Computed values

When Ba4BiAsO8 in Cmmm ([100] axis strained uniaxially by -0.75%) is calculated with r2SCAN+D3(BJ)+SOC, the V/N is 16.5 A^3/atom.
We ran AM05 on Pt2NiSi6 in P-3m1 and found that its V/N is 15.1 A^3/atom.
When AuInGa2 in P4/mmm is calculated with PET-OMat-S (machine-learned potential), the V/N is 20.7 A^3/atom.
We ran hybrid DFT (HSE06) on ordered ZrTa0.5Nb0.5O4F in P2 and found that its V/N is 13.2 A^3/atom.
As measured, CoSe (P63/mmc) has a volume of 15.12 Å³/atom (diffraction). When cobalt(II) selenide in P6_3/mmc is calculated with PET-OMAD-S (machine-learned potential), the V/N is 13.9 A^3/atom.
We ran r2SCAN+rVV10 on Cd3Mg2SeTe4 in I-4m2 and found that its V/N is 32.5 A^3/atom.
We ran DFT-PBEsol on Ti8Mo2NiPd in I4/mmm and found that its V/N is 15.3 A^3/atom.
When Co5Pd in P-3m1 (at a pressure of 10 GPa) is calculated with CHGNet 0.3.0 (machine-learned potential), the V/N is 11.2 A^3/atom.